DFT results

## TiMnLa2O6 (space group P21/c, No. 14)
r2SCAN+U results
magnetization M: 0.00 μB per atom

## GaCo6MgC2 (space group Fm-3m, No. 225)
r2SCAN meta-GGA results
magnetization M: 0.56 μB per atom

## GaNbCo2 (space group P63/mmc, No. 194)
r2SCAN meta-GGA results
magnetization M: 0.00 μB per atom
experimental value: GaNbCo2 (Fm-3m): saturation moment per atom = 0.3475 μB

## Rb5PuO6 (space group C2/m)
r2SCAN meta-GGA results
magnetization M: 0.08 μB per atom

## ScPdF6 (space group P-1, No. 2)
r2SCAN meta-GGA results
magnetization M: 0.00 μB per atom

## CuY2BaO5 (space group Pnma, No. 62)
r2SCAN+U results
magnetization M: 0.00 μB per atom

## FeSr2O3Cl (space group P4/nmm, No. 129)
r2SCAN+U results
magnetization M: 0.00 μB per atom

## HfPu3Rb4Se8 (space group R-3m, No. 166)
r2SCAN+rVV10 results
magnetization M: 1.00 μB per atom